Computed values

Compound & Space group & System & Theory & Result & lab value \\
\hline
α-LaB$_3$O$_6$ & - & - & r²SCAN+rVV10 & density 4.25 g/cm³; cohesive energy 7.04 eV/atom & density = 4.18 g/cm³ (monoclinic, single crystal) \\
Cd$_4$Ag$_7$KGe$_4$S$_{16}$ & P1 & - & r²SCAN & formation energy -0.5 eV/atom & - \\
Nb$_{10}$Ge$_7$ (niobium germanide) & P$\bar{3}$1m & (0001) slab & r²SCAN & surface energy 1.8 J/m2 & - \\
RbScO$_2$ (rubidium scandium oxide) & R$\bar{3}$m & start: HSE06 & GW (G₀W₀@HSE06) & calculated band gap 6.2 eV & - \\
beta-CrAsO$_4$ & - & - & r²SCAN+U & elongation of the equilibrium shape 1.15; flatness of the equilibrium shape 1.27; share of the equilibrium shape on its main form of face 30 %; mean surface energy of the equilibrium shape 1.13 J/m²; formation energy of a 5 nm particle -1.714 eV per atom & - \\
InCuGeS$_4$ & I$\bar{4}$ & - & HSE & calculated least direct gap 2.44 eV; calculated band gap with spin-orbit coupling 2.43 eV & - \\
L12 TiZn3 & Pm-3m & no spin & r²SCAN & bulk modulus 113 GPa & - \\
In$_5$P$_3$Te$_3$ & Cm & - & r²SCAN+rVV10 & shear modulus 23 GPa; Young's modulus 59 GPa & - \\
monoclinic ScSr$_2$SbO$_6$ & - & neutral scandium vacancy, scandium-rich environment & r²SCAN+rVV10 & formation energy 14.5 eV & - \\
Ga2SnS & I-42d & - & r²SCAN & shear modulus 28 GPa; Young's modulus 72 GPa & - \\
Al$_8$CoBe$_8$Si$_7$N$_{24}$ & P1 & - & r²SCAN & formation energy -1.3 eV/atom & - \\
LiYS$_2$ (lithium yttrium sulfide) & R$\bar{3}$m & - & r²SCAN+rVV10 & magnetic moment 0.0 μB/atom & - \\
Cs2CO3 & P21/c & - & r²SCAN+rVV10 & volume 20 Å³/atom & volume = 21.21 Å³/atom (diffraction) \\
TiMoAl6 & P4/mmm & interstitial H & r²SCAN & binding energy of one added H atom -0.49 eV; volume that one added H atom takes up 2.1 Å³; change of the cell's net moment with one H atom added 0.00 μB & - \\
Ru-Nb-Al compound Ru$_2$NbAl & Fm$\bar{3}$m & - & r²SCAN & calculated band gap 0.0 eV & - \\
IrAsSe & P213 & - & DD-r²SCANH with spin-orbit coupling & excess of the least direct gap over the band gap by DD-r2SCANH 0.48 eV & - \\
Zn-Sn-Bi compound ZnSnBi$_2$ & I$\bar{4}$2d & (110) slab & r²SCAN+rVV10 & work function 4.3 eV & - \\
In$_2$GaP$_3$ (indium gallium phosphide) & I$\bar{4}$m2 & - & r²SCAN+rVV10 & shear modulus 39 GPa; Young's modulus 101 GPa & - \\
LiSH & Pcca & (101) surface & r²SCAN+rVV10 & ionization potential 5.5 eV & - \\
In3GaO6 & R-3 & interstitial Na & the study of a defect (r²SCAN, against HSE06's band edges) & defect's formation energy in mid-gap, under the growth that favours it 0.64 eV; interstitial's formation energy in mid-gap, from its element -0.84 eV & - \\
CsYCdSe3 & Cmcm & (010) surface & r²SCAN+rVV10 & semilocal ionisation energy 3.30 eV; semilocal electron affinity 0.64 eV & - \\
Gd$_3$AlO (gadolinium aluminum oxide) & Pm$\bar{3}$m & - & HSE & calculated band gap 0.0 eV & - \\
Ba$_{11}$In$_6$O$_3$ (barium indium oxide) & I4/mcm & - & r²SCAN+rVV10 & energy to sulfide it with H2S -1.44 eV per H₂S & - \\
ZrRuH3 & Pm-3m & - & r²SCAN+rVV10 & density 7.45 g/cm³; energy above competing phases 222 meV/atom; cohesive energy 4.18 eV/atom; states at Fermi level 0.70 per eV per atom & - \\
Ga2ZrI6 & R-3 & (0001) surface & r²SCAN+D4 & surface energy 0.1 J/m2 & - \\
Cd2SnGeP4 & I-4 & (110) surface & HSE06, as a correction to r²SCAN+rVV10 & ionisation energy by HSE06 5.58 eV; electron affinity by HSE06 at the most stable face 4.11 eV & - \\
Cd$_4$BeS$_5$ (cadmium beryllium sulfide) & I$\bar{4}$ & - & r²SCAN+U, scaled to measurement & energy of Mn²⁺'s emission from r2SCAN+U 2.19 eV & - \\
Ti$_2$Ge (titanium germanide) & P$\bar{6}$2m & - & r²SCAN+rVV10 & magnetic moment 0.0 μB/atom & - \\
Co$_3$Al$_2$Si (cobalt aluminum silicide) & P4/mmm & (102) slab & r²SCAN & surface energy 2.4 J/m2 & - \\
Fe-Ir compound Fe$_{13}$Ir$_3$ & Pm$\bar{3}$m & (110) slab, slab: large & r²SCAN & adsorption energy of O by r2SCAN -1.149 eV & - \\
Sr$_8$Cr$_7$MoO$_{32}$ (strontium chromium molybdenum oxide) & P1 & - & r²SCAN & calculated band gap 3.1 eV & - \\
Ti$_3$RuO$_8$ (titanium ruthenium oxide) & Immm & - & r²SCAN+rVV10 & largest atomic moment 1.08 μB; magnetisation 0.00 T; lead of parallel spins over the best other order -28 meV per magnetic atom & - \\